First-principles data

Cd3SSe2 [P3m1, No. 156], uniaxial strain ε = +2.4% along [0001] by Stillinger-Weber (force field) → volume 27.1 Å³ per atom
Hf3AuCu2Zn3 [P-62m, No. 189] by HSE06 → density of states within about 0.2 eV of the Fermi level 0.437 states/eV per atom
Mo3Pt5 [Pmm2], +2.4% uniaxial strain along [100] by PET-OMat-S (machine-learned potential) → volume 15.6 Å³ per atom
CaZn7O12 [Im-3, No. 204], +3% isotropic strain within the (001) plane by r²SCAN → volume 10.5 Å³ per atom
ordered MoSSe0.5Te0.5, 2D sheet, +1.6% equibiaxial in-plane strain by HSE06 (remark: doubtful) → electron affinity 4.40 eV
SnReS4 [C2/m, No. 12], under an applied pressure of 4 GPa by LDA+SOC → density of states within about 0.2 eV of the Fermi level 0.617 states/eV per atom, largest spin moment on one atom 0.000 μB
Au2InBi2 [P21/m, No. 11] by GGA-PBEsol → shortest distance from Au to its first shell of neighbours 2.769 Å, longest distance from Au to its first shell of neighbours 3.340 Å
Ba2CaNb3O9 [P-3m1, No. 164] by GGA-PBEsol → energy of formation -2.96 eV per atom
TiTe3 [P4/mmm, No. 123], cell parameters taken from SnTe3 by LDA (remark: doubtful) → net moment 0.46 μB per atom
Cd2Sc3AlO8 [R-3m, No. 166] by SevenNet-l3i5 (machine-learned potential) → energy of formation -2.71 eV per atom
CuCd2GaS4 [I-42m, No. 121], uniaxial strain ε = -0.5% along [001] by HSE06 → mean transverse strain 0.200 %
Cd3Zn4Te7 [Cm] by GGA-PBEsol → volume 30.4 Å³ per atom
V2Pt3Zn [P4/mmm, No. 123] by GGA-PBEsol → density of states within about 0.2 eV of the Fermi level 0.587 states/eV per atom
hexagonal TiB2 by SevenNet-0 (machine-learned potential) → volume 8.6 Å³ per atom [observed: volume 8.59 Å³/atom (diffraction)]
AgAu [Pmma, No. 51] by RPA@r2SCAN → energy of formation -0.05 eV per atom [observed: Ag0.5Au0.5 (alloy, Fm-3m): formation enthalpy -0.95 kcal/mol (solid solution)]
Ti6PdSn [P-3, No. 147] by GGA-PBEsol → density of states within about 0.4 eV of the Fermi level 1.152 states/eV per atom, energy relative to the Pm-3 order -23.24 meV/atom
HfSi6C7 [Imm2] by HSE06 → energy of formation -0.21 eV per atom
Ag9Li [Pmmm, No. 47] by r²SCAN → density of states within about 0.2 eV of the Fermi level 0.258 states/eV per atom
MoGe2 [P6222], +0.75% biaxial strain in the (0001) plane by HSE06 → volume 15.0 Å³ per atom [observed: unstrained MoGe2 (Pnma): volume 15.65 Å³/atom (diffraction)]
Zr2NiGa [P4/mmm] by SG4 → calculated band gap 0.00 eV
CsNa2As [Fm-3m, No. 225] by GGA-PBEsol → volume 28.1 Å³ per atom
SnPt3S8 [C2/m] by LDA → calculated band gap 0.66 eV
Co4NiAl3 [P4mm, No. 99] by GGA-PBEsol → volume 11.6 Å³ per atom
CuAuSn [I4/mmm, No. 139], uniaxial strain ε = +2.4% along [100] by GGA-PBEsol → calculated band gap 0.00 eV